Ca8 Ge1 P2 Sn1 (I4/mmm), at p = 3 GPa by DFT-r2SCAN -> cell parameter a 6.945 Å, cell length c 13.83 Å, mass density 2.857 g/cc, mean nearest-neighbour (NN) spacing 2.980 Å, smallest first-neighbour distance of calcium 2.968 Å, longest Ca–X distance (X = first-shell neighbor) 3.583 Å
Al1 La1 Li2 O4 (I$\bar{4}$2m), biaxial ε$_∥$ = +2.4%, (110) plane by MACE-MPA-0 (machine-learned potential) -> volume per atom 11.9 Å^3/atom
Ba1 Mg1 S2 (Pmmn) by r²SCAN+SOC -> electron effective mass m* 0.49 mₑ
body-centered tetragonal indium metal, uniaxial strain ε = +0.8% along [110] by optB86b-vdW -> near-Fermi-level density of states (DOS, window half-width ≈ 0.2 eV) 0.434 states/eV per atom, mean magnitude of the group velocity on the Fermi surface 15.27 10⁵ m/s, directionally averaged bare plasma frequency 10.18 eV, direction-averaged ρλ 7.594 10⁻¹⁶ Ω m²; vs observed: unstrained In (I4/mmm): plasma energy = 10.9 eV (unrestricted Drude plus two-Lorentz fit)